Calculated properties

orthorhombic SrPbO3 in Pnma, orthorhombic; HSE06; computed band gap 1.38 eV [lab value: band gap = 1.76 eV (optical)]
InSbS3 in Cmc21, orthorhombic; r²SCAN+rVV10; net moment 0.00 μB per atom
LaMn3V4O12 in Im-3, cubic; r²SCAN+U; computed band gap 0.41 eV
Ti8Pb in I4/mmm, tetragonal; r²SCAN (remark: the magnetic order is undecided); largest atomic moment 0.57 μB; magnetisation 0.00 T; size of the spin polarisation at Fermi level 0.00 %; lead of parallel spins over the best other order -3 meV per magnetic atom
(10-1)-oriented Na3MoO4 surface in P-1, triclinic; r²SCAN+U; adsorption energy of H on an anion -0.01 eV
SrIr2O6 in P-31m, trigonal, neutral missing O atom; r²SCAN; change of the net moment by a vacancy 2 μB
NaGa2Ge2 in Imm2, orthorhombic; r²SCAN+rVV10; volume 20.4 Å³ per atom
CaLaBi in I4/mmm; r²SCAN; largest atomic moment 0.10 μB; magnetisation 0.00 T; size of the spin polarisation at Fermi level 0.00 %; lead of parallel spins over the best other order -23 meV per magnetic atom